Simulation summary

Calculations on Sc5SiSe3S (Cm) with r2SCAN yield a formation energy of -1.74 eV atom⁻¹. With r²SCAN+D3(BJ)+SOC, we obtain for RhZrAs (Pnma) (remark: doubtful: it includes the strain energy of another functional's geometry) a formation energy of -1.21 eV atom⁻¹. With MACE-MPA-0 (machine-learned potential), we obtain for Ag4Cu3 (C2/m) a formation energy of 0.07 eV atom⁻¹. With HSE06, we obtain for ZnBaSe2 (Pnma) a formation energy of -1.54 eV atom⁻¹. Calculations on Zr4Mg5 (I4/mmm) with rMS-RPBEl (remark: doubtful: it includes the strain energy of another functional's geometry) yield a formation energy of 0.02 eV atom⁻¹. With r²SCAN+D4, we obtain for Al3InP4 (Cm) a formation energy of -0.62 eV atom⁻¹. With OFR2, we obtain for Hf2TiRu4Al (Pmmm) a formation energy of -0.78 eV atom⁻¹. With PET-OMAD-S (machine-learned potential), we obtain for Sn2Pt (P2_1/c) a formation energy of -0.45 eV atom⁻¹. Calculations on Hf3CoPt2Ge3 (Amm2) with r2SCAN yield a formation energy of -0.82 eV atom⁻¹. Calculations on Ag2V3S6Te (P-62m) with SevenNet-0 (machine-learned potential) yield a formation energy of -0.67 eV atom⁻¹. With MS2, we obtain for MoV3Ge8 (Immm) (remark: doubtful: it includes the strain energy of another functional's geometry) a formation energy of -0.25 eV atom⁻¹. Calculations on CoRu2Mo (P-6m2) with r²SCAN+rVV10 yield a formation energy of 0.17 eV atom⁻¹. Calculations on lithium chloride (LiCl) (P4_2/mnm) with r2SCAN yield a formation energy of -2.06 eV atom⁻¹. Measurements on LiCl (Fm-3m) find a formation enthalpy of -408.5 kJ/mol (compiled standard enthalpy). With r²SCAN+rVV10, we obtain for a sheet of NbAuS3 (P2_1/m) (1 layer) (remark: doubtful: it includes the strain energy of another functional's geometry) a formation energy of -0.72 eV atom⁻¹. Calculations on In2SbBi (I-42d) with PBEsol yield a formation energy of -0.02 eV atom⁻¹. With r2SCAN, we obtain for Cu3Pt2Co2 (C2/m) a formation energy of -0.02 eV atom⁻¹.